Calculated properties

Calculations on rock-salt SnTe (space group Fm-3m) (+0.75% biaxial strain in the (0001) plane) with PET-OMat-S (machine-learned potential) yield a strain-induced change in total energy of 0.229 meV atom⁻¹ and a ⟨σ∥⟩ (tension positive) of 0.229 GPa.
Calculations on Sr₂HfTiO₆ (space group P4/mmm) (-2% uniaxial strain along [100]) with GGA-PBEsol (remark: doubtful) yield a hole effective mass (harmonic mean over directions) of 1.200 m_e.
With MACE-MPA-0 (machine-learned potential), we obtain for GeSi₁₃ (space group Cm) (-4.5% biaxial strain in the (001) plane, other dimensions held) a strain-induced change in total energy of 58.02 meV atom⁻¹ and a ⟨σ∥⟩ (tension positive) of -11.02 GPa.
With GGA-PBEsol, we obtain for PbZn4Se5 (space group I4/mmm) a formation energy of -0.35 eV per atom.
Calculations on a 2D form of antimony(III) sulfide (Sb₂S₃) (+1.2% uniaxial strain along a shortest lattice vector) with GGA-PBE yield a conduction band minimum below the vacuum level of 5.27 eV.
With optB88-vdW, we obtain for LiAlO2 (space group I41/amd) a calculated band gap of 5.90 eV.
With rev-vdW-DF2, we obtain for tin monocarbide (SnC) (space group Imm2) a formation energy of 1.00 eV per atom.
With GW (G₀W₀@PBEsol), we obtain for In₂SeS (space group R3m) a calculated band gap of 1.13 eV.
Calculations on CuCo2Ni (space group Pmm2) with GGA-PBEsol yield a DOS near EF (about ±0.2 eV) of 1.093 states/eV per atom, an avg. Fermi velocity vF of 2.524 10⁵ m/s, a degree of spin polarisation around EF of -71.02 % and a largest single-site spin moment (m_max) of 1.675 μB.
With GGA-PBE, we obtain for a 2D form of cadmium(II) iodide (CdI₂) a unit cell dimension a of 4.325 angstrom, a mean distance to the closest neighbouring atom of 3.032 angstrom and a distance between the outermost atomic planes of 3.438 angstrom.
With GGA-PBEsol, we obtain for KLaRu₂O₆ (space group Amm2) (+3.6% biaxial strain in the (001) plane) a unit cell dimension a of 7.619 angstrom, a unit-cell parameter b of 3.333 angstrom, a lattice parameter c of 9.784 angstrom, a volumetric mass density of 6.365 g/cm3, a mean distance to the closest neighbouring atom of 2.106 angstrom and a min. Ru–1NN distance of 1.891 angstrom.
Calculations on LiAlPI (space group P6₃mc) (-2% biaxial strain in the (0001) plane) with PET-MAD-S 1.6 (machine-learned potential) yield a V/N of 25.7 Å³/atom.
With GGA-PBE, we obtain for lead dichloride (PbCl₂) (space group Fm3̄m) (+3% uniaxial strain along [110], other dimensions held) a calculated band gap of 3.34 eV. In experiments on PbCl2 (Pnma), the band gap is 4.86 eV (probably a direct gap, at an unstated temperature, from optical spectra, on microcrystals embedded in NaCl).
With PBE+D3(BJ), we obtain for RbCeOSe (space group Pmm2) (+3.6% biaxial strain in the (001) plane) a DOS near EF (about ±0.2 eV) of 1.353 states/eV per atom, an avg. Fermi velocity vF of 0.460 10⁵ m/s, a degree of spin polarisation around EF of 96.32 % and a largest single-site spin moment (m_max) of 0.856 μB.
With LDA, we obtain for stannic oxide (SnO₂) (space group P6₂22) an effective mass of electrons of 0.40 m_e. Measurements on SnO2 (P42/mnm) find an electron mass of 0.3 m_e (density-of-states).
With GGA-PBEsol, we obtain for Mg₃Mn₄O₇ (space group Immm) (-1.2% biaxial strain in the (100) plane) a DOS near EF (about ±0.4 eV) of 0.288 states/eV per atom, a degree of spin polarisation around EF of 11.74 %, a largest single-site spin moment (m_max) of 4.179 μB, a strain-induced change in total energy of 2.876 meV atom⁻¹ and a ⟨σ∥⟩ (tension positive) of -3.503 GPa.
With GGA-PBE, we obtain for TiCo₃ (space group I4/mmm) a net spin moment of 0.76 μB per atom.
Calculations on B2 WMo with PET-OMat-S (machine-learned potential) yield a polycrystalline P-wave velocity of 5.568 km/s, a transverse sound velocity vt of the polycrystalline aggregate of 3.032 km/s and a θD from the mean sound velocity of 399.8 K.
Calculations on aluminium arsenide (AlAs) (-3% biaxial strain in the (001) plane) with r²SCAN yield a lowest q = 0 optical phonon frequency ν_opt (minus sign if imaginary) of 368.4 cm⁻¹.
With GGA-PBEsol, we obtain for Ti₂WMoSi₄ (space group Pmm2) (+3% biaxial strain in the (001) plane, other dimensions held) a calculated band gap of 0.00 eV.
With GGA-PBE, we obtain for YGa2Al3N6 (space group P3m1) (+1% biaxial strain in the (11-20) plane) (remark: doubtful) a hole effective mass (harmonic mean over directions) of 0.559 m_e.
With PBE+D3(BJ), we obtain for TaWS₂Se₂ (space group P3m1) (+1.2% uniaxial strain along [1-100]) a strain-induced change in total energy of 1.479 meV atom⁻¹ and an axial stress under uniaxial loading (tensile positive) of 2.146 GPa.
With HSE, we obtain for Pb₃SnSe₄ (space group P4/mmm) (+0.8% uniaxial strain along [110]) a calculated direct band gap of 0.394 eV.
With rSCAN, we obtain for Li₂MnTa₃O₈ (space group R3m) (+2% uniaxial strain along [0001]) a net spin moment of 0.33 μB per atom.